First-principles data

Q: What does LDA give for rock-salt VC (space group Fm-3m)?
A: The density of states within about 0.2 eV of the Fermi level is 0.545 states/eV per atom and the mean Fermi velocity is 4.798 10⁵ m/s.

Q: What does PET-OMat-S (machine-learned potential) give for Ag6InSn (space group P4/mmm) (-1.5% biaxial strain in the (001) plane)?
A: The energy relative to the unstrained cell is 1.035 meV/atom and the mean in-plane stress, positive in tension is -0.745 GPa.

Task: estimate the PBE result for CdInAlO4 (space group R3m).
Answer: lowest optical phonon at the zone centre (negative if imaginary) 69.61 cm⁻¹

Task: estimate the LAK result for InGa3S4 (space group P3m1).
Answer: calculated band gap 2.0 eV

Q: What does PBE give for Ge3Si (space group P-3m1) (+0.8% uniaxial strain along [0001])?
A: The lattice constant a is 4.008 Å, the lattice constant c is 13.28 Å, the density is 4.423 g/cm³, the mean distance to the nearest neighbour is 2.458 Å, the shortest distance from Ge to its first shell of neighbours is 2.450 Å and the longest distance from Ge to its first shell of neighbours is 2.508 Å.

Q: What does PET-MAD-S 1.6 (machine-learned potential) give for CdMgF4 (space group Cmmm)?
A: The volume is 13 Å³ per atom.

Q: What does PBE give for AgBr (space group F-43m)?
A: The volume is 31 Å³ per atom.
In experiments on AgBr (Fm-3m), the volume is 24.07 Å³/atom (diffraction).

Task: estimate the SevenNet-0 (machine-learned potential) result for SnC3O8 (space group C2).
Answer: volume 10 Å³ per atom

Task: estimate the PBEsol result for NbP (space group P-6m2) (-1.5% biaxial strain in the (0001) plane).
Answer: lattice constant a 3.242 Å, lattice constant c 3.358 Å, density 6.731 g/cm³, mean distance to the nearest neighbour 2.514 Å, shortest distance from P to its first shell of neighbours 2.514 Å and longest distance from P to its first shell of neighbours 2.514 Å
Measurements on unstrained NbP (tetragonal, I41md) find a density of 6.54 g/cm³ (theoretical density).

Task: estimate the MACE-MPA-0 (machine-learned potential) result for ScMn5Sn2C2 (space group I4/mmm) (-0.75% biaxial strain in the (110) plane).
Answer: volume 13 Å³ per atom

Task: estimate the PBEsol result for Sr2AlTaO6 (space group C2/m).
Answer: electron effective mass 0.77 electron masses

Q: What does PBE give for wurtzite HgS (space group P63mc) (-2.4% uniaxial strain along [11-20])?
A: The lattice constant a is 4.259 Å, the lattice constant c is 6.965 Å, the density is 7.195 g/cm³, the mean distance to the nearest neighbour is 2.591 Å, the shortest distance from S to its first shell of neighbours is 2.591 Å and the longest distance from S to its first shell of neighbours is 2.602 Å.
As measured, unstrained HgS (cinnabar, P3121) has a density of 8.1 g/cm³.

Task: estimate the RPBE result for GaAlAs2 (space group P3m1).
Answer: lowest optical phonon at the zone centre (negative if imaginary) 53.63 cm⁻¹

Task: estimate the MACE-MPA-0 (machine-learned potential) result for CoAgNi (space group P3m1).
Answer: formation energy 0.3 eV per atom

Task: estimate the PBE result for Sc2TaNbSe6 (space group R3) (+2% biaxial strain in the (0001) plane).
Answer: lattice constant a 6.447 Å, lattice constant c 19.27 Å, density 6.016 g/cm³, mean distance to the nearest neighbour 2.666 Å, shortest distance from Ta to its first shell of neighbours 2.654 Å and longest distance from Ta to its first shell of neighbours 2.658 Å

Task: estimate the PBE result for chalcopyrite CuInS2 (space group I-42d) (+1% biaxial strain in the (001) plane).
Answer: lattice constant a 5.636 Å, lattice constant c 11.09 Å, density 4.571 g/cm³, mean distance to the nearest neighbour 2.386 Å, shortest distance from Cu to its first shell of neighbours 2.341 Å and longest distance from Cu to its first shell of neighbours 2.341 Å
Measurements on unstrained CuInS2 (chalcopyrite, I-42d) find a = 5.528, c = 11.08 Å (298 K) and a density of 4.71 g/cm³.